Na2In3Br4Cl (C2/m, monoclinic) / PBEsol / ⟨ε∞⟩: 5.138 / direction-averaged n(0): 2.267
KTlTeSe4 (Cm, monoclinic), (001)-plane biaxial strain: +2.4% / PBEsol (remark: doubtful) / ⟨ε∞⟩: 14.04 / direction-averaged n(0): 3.747
AuInTe2 (P1, triclinic), (001)-plane biaxial strain: +1.6% / PBEsol (remark: doubtful) / ⟨ε∞⟩: 15.48 / direction-averaged n(0): 3.934; vs experiment: AuInTe2 (amorphous): refractive index 3.8 (film, at 650 nm)
AlGa3S2Se4 (Cm) / PBEsol / ⟨ε∞⟩: 5.588 / direction-averaged n(0): 2.364
AgZnSO4F (C2/c, monoclinic) / PBEsol / ⟨ε∞⟩: 3.251 / direction-averaged n(0): 1.803
CdZn3SeTe3 (Amm2, orthorhombic), (010)-plane biaxial strain: -0.5% / PBEsol (remark: doubtful) / ⟨ε∞⟩: 8.787 / direction-averaged n(0): 2.964
Rb4AuICl2 (P2/m, monoclinic) / SOGGA / ⟨ε∞⟩: 2.822 / direction-averaged n(0): 1.680
RbK2TeH (P4/mmm) / r2SCAN / ⟨ε∞⟩: 3.560 / direction-averaged n(0): 1.887 / birefringence Δn (ne − no): 0.009
LiGeNO (Pmmn, orthorhombic) / LDA / ⟨ε∞⟩: 5.146 / direction-averaged n(0): 2.269
SrMgAsBr (P4/nmm, tetragonal), using the BaMgAsBr cell parameters / PBEsol / ⟨ε∞⟩: 7.442 / direction-averaged n(0): 2.728
wurtzite MgTe, -3% strain along the [11-20] axis, no transverse cell relaxation / HLE16 / ⟨ε∞⟩: 4.328 / direction-averaged n(0): 2.080
zinc-blende ZnSe (F-43m, cubic), under an applied pressure of 1 GPa / LDA / ⟨ε∞⟩: 7.531 / direction-averaged n(0): 2.744 / birefringence Δn (ne − no): 0.000; vs experiment: ZnSe (F-43m) at ambient pressure: electronic permittivity 5.9; ZnSe (cubic, F-43m) at ambient pressure: refractive index 2.6 (single crystal, at 633 nm)
Mg2Sc2N2SO (I4/mmm, tetragonal) / PBEsol+D3(BJ)-ATM (remark: doubtful) / ⟨ε∞⟩: 8.383 / direction-averaged n(0): 2.895
In2AlGaSe4 (P1, triclinic) / HLE16 / ⟨ε∞⟩: 8.173 / direction-averaged n(0): 2.859
MgCdSe2 (P-4m2, tetragonal), (100)-plane biaxial strain: +1.5% / r2SCAN+D4 / ⟨ε∞⟩: 5.218 / direction-averaged n(0): 2.284
KMgCuSe2 (P2/c, monoclinic), under an applied pressure of 6 GPa / r2SCAN / ⟨ε∞⟩: 5.201 / direction-averaged n(0): 2.281